compound & space group & method & remark & highest zone-center phonon [cm-1] & experiment \\
\hline
rock-salt CsCl & Fm-3m & DFT (PBEsol) & doubtful; without LO-TO splitting & 88 & CsCl (Pm-3m): highest zone-centre phonon = 101 cm⁻¹ (film, far-infrared transmission) \\